Calculated properties

At the PW91 level, the (11-20) surface plane of ScCuS2 [No. 156] (9.4 Å thin film) (remark: doubtful: it includes the strain energy of another functional's geometry) shows a surface energy of 0.68 J/m².
According to AM05, H_i× in NaGaO2 [No. 166] (28-atom supercell, elemental reference states) (remark: doubtful: it includes the strain energy of another functional's geometry) has a defect formation energy of 2.71 eV.
According to DFT-PBEsol, the (100) surface plane of Ga2AlAs3 [No. 44] (8.1 Å thin film) has a mean distance to the nearest neighbour of 2.446 Å, a distance between the film's outermost nuclei of 6.566 Å and a shortest distance between two atoms of 2.430 Å.
According to DFT-PBE, the (001) surface plane of ZnSnO3 [No. 12] (6.0 Å thin film) has a mean distance to the nearest neighbour of 1.957 Å, a distance between the film's outermost nuclei of 4.766 Å and a shortest distance between two atoms of 1.903 Å.
According to DFT (LDA), the (100) surface of TiZnTe4 [P2/m] (11.8 Å film) has a work function of 5.25 eV.
At the vdW-DF level, the (010) surface plane of PtPdSi2 [No. 26] (6.1 Å thin film) shows a density of states within about 0.2 eV of the Fermi level of 0.467 states/eV per atom.
At the r2SCAN+D3(BJ) level, Ga4Se3S [No. 8] shows a bulk modulus of 32 GPa.
At the HSE06@PBE level, the (001) surface plane of MgO [No. 225] (4.2 Å thin film) shows an ionization potential of 6.53 eV. Experiment gives MgO (Fm-3m) an ionisation energy of 6.7 eV (MIES).
At the rSCAN level, LuTaO4 [C2/m] (remark: doubtful: it includes the strain energy of another functional's geometry) shows an energy of formation of -3.50 eV per atom.
According to AM05, Hf2Sn6PS15 [Cm] (far pair) (remark: doubtful: it includes the strain energy of another functional's geometry) has an interaction energy of the pair (negative for attraction) of 0.248 eV.
At the DFT-PBE level, I_Te in PbCdTe2 [No. 166] (1 of 14 replaced) shows a substitution energy of -0.31 eV.
According to DFT-PBE, cubic BAs [F-43m] has a volume of 13.9 Å³ per atom. In experiments on BAs (F-43m), the volume is 13.63 Å³/atom (diffraction).
At the DFT (LDA) level, Pb_Sb in anti-Th3P4-type La4Sb3 (1 of 12 replaced) shows a density of states within about 0.4 eV of the Fermi level of 0.844 states/eV per atom.
According to DFT-PBEsol, Si3C5 [No. 215] has a density of 3.273 g/cm³, a mean distance to the nearest neighbour of 1.734 Å, a lattice constant a of 4.183 Å, a mean distance from C to its 4 nearest neighbours of 1.783 Å and a mean distance from Si to its 4 nearest neighbours of 1.871 Å.
At the DFT-PBEsol level, the (100) surface of YSc4N5 [C2/m] (13.9 Å film) shows a surface energy of 3.07 J/m².
At the DFT (r2SCAN) level, P_As in B2AlAsSb2 [No. 156] (1 of 4 replaced) (remark: doubtful: it includes the strain energy of another functional's geometry) shows a substitution energy of -0.49 eV.